SbSe2, neutral Sb-on-Se antisite in a sheet, 48-atom cell by MS0 → calculated energy separation between the highest filled and lowest empty states 0.000 eV
NiCO3 (space group No. 167), neutral O self-interstitial (O_i), supercell size: 40 atoms, reference: pure elements by PBEsol (remark: not the ground state) → ΔEf 3.39 eV
SrTe (space group No. 194) by LDA (VWN) → calculated energy gap 1.76 eV [observed: SrTe (Fm-3m): smallest direct gap 3.6 eV (optical spectroscopy)]
CoRh2Te4, slab model of the (001) surface, ~12 Å thick, indexed on the ordered crystal's axes, outermost Te replaced by S by HISS → calculated energy gap 0.00 eV
Ga2Al3AsSb4 (space group Cm), (010) surface, 8.6 Å film by PET-OMat-S (machine-learned potential) → surface formation energy 0.51 J m-2
TaIrRh (10-10) (space group No. 194), 7.6 Å slab by HSE06 → work function φ 3.88 eV
Al8PAs3Sb4 (space group No. 6), Zn-on-Al substitution (Zn_Al) (site 7 of 8), site fraction 1/16 by optB86b-vdW (remark: doubtful: it includes the strain energy of another functional's geometry) → energy of substitution 0.53 eV
Y3Zn11 (space group C2/m), neutral O interstitial, 28-atom cell by MS-B86bl → electronic DOS in a window of about ±0.4 eV centered on the Fermi energy 0.398 states/eV per atom
scheelite-type BaWO4, Lu-on-Ba substitution (Lu_Ba), site fraction 1/4 by r2SCAN → highest spin magnetic moment among all atomic sites 0.317 Bohr magnetons
TaTi2Sn2Se10 (space group No. 12) by r²SCAN+D3(BJ) → ΔHf -0.84 eV atom⁻¹
Ga5AlSb6 (space group No. 25), Sn-on-Ga substitution (Sn_Ga) (site 2 of 3), site fraction 1/10 by rVV10 (remark: doubtful: it includes the strain energy of another functional's geometry) → energy of substitution 0.51 eV
MgRh4Zn2Ge (space group No. 123), neutral Ge vacancy (V_Ge), supercell size: 32 atoms, reference: pure elements by r2SCAN → ΔEf 3.90 eV
CuBiS2 (space group R-3m), (11-20) surface, 10.4 Å film by r2SCAN → surface formation energy 0.35 J m-2
Pb3SSeTe (space group No. 156), neutral Te vacancy (V_Te) (site 1 of 2), supercell size: 36 atoms, reference: pure elements by PET-OMat-S (machine-learned potential) → ΔEf 1.78 eV
Mg2CdSe2Te (space group Cmc21), (100) surface, 13.0 Å film by HSE06 → calculated energy gap 3.09 eV
SrHfP2O8 (space group No. 12), neutral O vacancy (V_O) (site 1 of 3), supercell size: 36 atoms, reference: pure elements by r2SCAN → ΔEf 4.92 eV